We ran r2SCAN+rVV10 on Ag substituting for Zr (8-fold site) in Zr3GeO8 in I-42m (1 in 6) and found that its calculated largest eigenvalue gap in the neighborhood of the Fermi level is 3.917 eV and its calculated E_LUMO − E_HOMO is 0.000 eV.
We ran HSE06 on a nitrogen-on-oxygen substitution in BrHOSr in C2/m, No. 12 (1 out of 8) (remark: doubtful) and found that its calculated largest eigenvalue gap in the neighborhood of the Fermi level is 2.716 eV.
We ran DD-PBE0 on Zr substituting for Mg in Mg2Si in Fm-3m (2.5% Zr) (remark: doubtful: a hybrid seldom loses a moment, so this one has probably kept a false state from its start) and found that its calculated largest eigenvalue gap in the neighborhood of the Fermi level is 0.419 eV, its net spin magnetic moment per cell is 0.000 Bohr magnetons and its largest atomic spin magnetic moment is 0.000 Bohr magnetons. Measurements on undoped Mg2Si (Fm-3m) find a band gap of 0.77 eV (extrapolated to 0 K).
We ran HSE06 on a lutetium-on-zirconium substitution (site 1 of 2) in Ba2O8Zr3 in C2/m, No. 12 (1 out of 6) and found that its calculated largest eigenvalue gap in the neighborhood of the Fermi level is 4.653 eV, its calculated E_LUMO − E_HOMO is 0.414 eV, its net spin magnetic moment per cell is 1 Bohr magnetons and its largest atomic spin magnetic moment is 0.221 Bohr magnetons.
When a hydrogen-on-oxygen substitution (site 3 of 3) in O4SnSr2 in P42/ncm, No. 138 (1 out of 16) is calculated with HSE06, the calculated largest eigenvalue gap in the neighborhood of the Fermi level is 3.388 eV and the calculated E_LUMO − E_HOMO is 0.000 eV. Measurements on undoped O4SnSr2 (Cmce) find an optical gap of 4.6 eV (roughly, at an unstated temperature, by optical absorption).
We ran HSE06 on Rb substituting for Cs in CsCaAt3 in P63/mmc (1 in 6) and found that its calculated largest eigenvalue gap in the neighborhood of the Fermi level is 3.534 eV and its calculated E_LUMO − E_HOMO is 3.534 eV.
We ran DSH on Cl6CsInK2 in R3, No. 146 and found that its calculated largest eigenvalue gap in the neighborhood of the Fermi level is 7.796 eV and its calculated E_LUMO − E_HOMO is 7.796 eV.
We ran r²SCAN on AlB4InN6 in P3m1, No. 156 and found that its calculated largest eigenvalue gap in the neighborhood of the Fermi level is 0.339 eV and its calculated E_LUMO − E_HOMO is 0.339 eV.
When a nickel-on-molybdenum substitution (site 1 of 2) in β′-MoO3 (1 out of 8) is calculated with r2SCAN+rVV10, the calculated largest eigenvalue gap in the neighborhood of the Fermi level is 1.052 eV and the calculated E_LUMO − E_HOMO is 1.052 eV. In experiments on undoped MoO3 (Pnma), the optical gap is 3.05 eV (approximate).
When an indium-on-cadmium substitution in CdHRb2Sb in P21/m, No. 11 (1 out of 6) is calculated with r2SCAN0, the calculated largest eigenvalue gap in the neighborhood of the Fermi level is 1.755 eV, the calculated E_LUMO − E_HOMO is 1.755 eV, the net spin magnetic moment per cell is 1 Bohr magnetons and the largest atomic spin magnetic moment is 0.060 Bohr magnetons.
We ran B3LYP on a neutral sulfur vacancy in Ga2SSe2 in Cc, No. 9 (30-site supercell) and found that its calculated largest eigenvalue gap in the neighborhood of the Fermi level is 2.774 eV and its calculated E_LUMO − E_HOMO is 2.774 eV.
We ran DD-RSH-CAM on M'-YTaO4 in P2/c and found that its calculated largest eigenvalue gap in the neighborhood of the Fermi level is 6.999 eV and its calculated E_LUMO − E_HOMO is 6.999 eV. Experimentally, it has an optical gap of 5.1 eV (at an unstated temperature, from absorption and luminescence, on a powder).
We ran SG4 on a germanium-on-bismuth substitution in a sheet of BiSbSnTe4 (1 out of 4) and found that its calculated largest eigenvalue gap in the neighborhood of the Fermi level is 0.585 eV and its calculated E_LUMO − E_HOMO is 0.000 eV.
When a bromine-on-nitrogen substitution (site 2 of 2) in alpha-Mg3N2 (1 out of 16) is calculated with LDA (remark: doubtful), the calculated largest eigenvalue gap in the neighborhood of the Fermi level is 1.079 eV. Measurements on undoped Mg3N2 (Ia-3) find a band gap of 2.8 eV.
We ran DD-PBE0 on a cadmium-on-germanium substitution in GeSe2 in I-42d, No. 122 (1 out of 16) and found that its calculated largest eigenvalue gap in the neighborhood of the Fermi level is 1.958 eV. When undoped GeSe2 (amorphous) is measured, the optical gap is 2.2 eV (optical absorption).
We ran optB86b-vdW on LaScTl2Se4 in P2/m and found that its calculated largest eigenvalue gap in the neighborhood of the Fermi level is 0.900 eV and its calculated E_LUMO − E_HOMO is 0.900 eV.
We ran HSE06 on a mercury-on-sodium substitution in AgF2Na in R-3m, No. 166 (1 out of 7) (remark: doubtful: a missing or small moment may come from starting with too little spin, or none) and found that its calculated largest eigenvalue gap in the neighborhood of the Fermi level is 2.411 eV, its calculated E_LUMO − E_HOMO is 0.000 eV, its net spin magnetic moment per cell is 0.000 Bohr magnetons and its largest atomic spin magnetic moment is 0.000 Bohr magnetons.
When Al4As6GaIn in P3m1, No. 156 is calculated with HSE06, the calculated largest eigenvalue gap in the neighborhood of the Fermi level is 1.388 eV and the calculated E_LUMO − E_HOMO is 1.388 eV.
When a neutral O vacancy (site 2 of 4) in RbEuS2O8 in C2/c (48-atom cell) is calculated with HSE06, the calculated largest eigenvalue gap in the neighborhood of the Fermi level is 4.108 eV, the calculated E_LUMO − E_HOMO is 0.043 eV, the net spin magnetic moment per cell is 26 Bohr magnetons and the largest atomic spin magnetic moment is 6.235 Bohr magnetons.
When a neutral gallium vacancy in Al5GaP6 in R3, No. 146 (48-site supercell) is calculated with GGA-PBEsol (remark: doubtful: the moment doesn't fit the electron count, so bands are partly filled on this k-mesh), the calculated largest eigenvalue gap in the neighborhood of the Fermi level is 1.408 eV and the calculated E_LUMO − E_HOMO is 0.000 eV.
We ran HSEsol on an indium-on-aluminum substitution (4-fold site) in Al2Ca2O5 in Ima2, No. 46 (1 out of 8) and found that its calculated largest eigenvalue gap in the neighborhood of the Fermi level is 4.482 eV and its calculated E_LUMO − E_HOMO is 4.482 eV.
When a phosphorus-on-sulfur substitution (site 5 of 6) in HfPtS6Zr in P3m1, No. 156 (1 out of 24) is calculated with HSE06+D3(BJ), the calculated largest eigenvalue gap in the neighborhood of the Fermi level is 0.673 eV, the calculated E_LUMO − E_HOMO is 0.673 eV, the net spin magnetic moment per cell is 1 Bohr magnetons and the largest atomic spin magnetic moment is 0.290 Bohr magnetons.
When a neutral bromine antisite on the sulfur site (3-fold site) in Bi2Br2MgMnS4 in C2/m, No. 12 (30-site supercell) is calculated with GW (G₀W₀@r2SCAN) (remark: not the ground state), the calculated largest eigenvalue gap in the neighborhood of the Fermi level is 1.054 eV and the calculated E_LUMO − E_HOMO is 0.763 eV.
We ran HSE06 on Fe substituting for Li in ferroelectric LiNbO3 in R3c (1 in 8) (remark: doubtful) and found that its calculated largest eigenvalue gap in the neighborhood of the Fermi level is 1.880 eV. Measurements on undoped LiNbO3 (ferroelectric, congruent, R3c) find an optical gap of 3.94 eV (UV-VIS absorption).
When a neutral indium vacancy (site 1 of 3) in ordered Sc0.4In0.6N in R3m, No. 160 (30-site supercell) is calculated with DD-r2SCANH, the calculated largest eigenvalue gap in the neighborhood of the Fermi level is 1.281 eV, the calculated E_LUMO − E_HOMO is 1.281 eV, the net spin magnetic moment per cell is 3 Bohr magnetons and the largest atomic spin magnetic moment is 0.822 Bohr magnetons.
We ran optB88-vdW on LiNbO3-type MgTiO3 in R3c and found that its calculated largest eigenvalue gap in the neighborhood of the Fermi level is 3.434 eV and its calculated E_LUMO − E_HOMO is 3.434 eV. Experimentally, MgTiO3 (geikielite, R-3) has a band gap of 3.7 eV.
When a hydrogen-on-oxygen substitution in B2BaO6Pb in R-3, No. 148 (1 out of 24) is calculated with r²SCAN, the calculated largest eigenvalue gap in the neighborhood of the Fermi level is 2.057 eV and the calculated E_LUMO − E_HOMO is 0.485 eV.
We ran HSE06 on neutral oxygen at an interstitial site in AgCl6Na2Sb in R3, No. 146 (40-site supercell) and found that its calculated largest eigenvalue gap in the neighborhood of the Fermi level is 3.219 eV and its calculated E_LUMO − E_HOMO is 3.219 eV.
When a strontium-on-barium substitution (6-fold site) in Ba2BiCa2OP in I4mm, No. 107 (1 out of 10) is calculated with LDA, the calculated largest eigenvalue gap in the neighborhood of the Fermi level is 0.343 eV and the calculated E_LUMO − E_HOMO is 0.343 eV.
We ran r²SCAN on a cobalt-on-boron substitution in B2O6PtSr in R-3, No. 148 (1 out of 8) (remark: doubtful: two programs disagree under PBEsol) and found that its calculated largest eigenvalue gap in the neighborhood of the Fermi level is 1.176 eV and its calculated E_LUMO − E_HOMO is 1.176 eV.
We ran LDA on NaBiF6 in R-3 and found that its calculated largest eigenvalue gap in the neighborhood of the Fermi level is 4.952 eV and its calculated E_LUMO − E_HOMO is 2.981 eV.
We ran GW (G₀W₀@r2SCAN) on a neutral In-on-Ga antisite (site 2 of 3) in In3Ga3PAs5 in Pm (24-atom cell) and found that its calculated largest eigenvalue gap in the neighborhood of the Fermi level is 0.957 eV and its calculated E_LUMO − E_HOMO is 0.957 eV.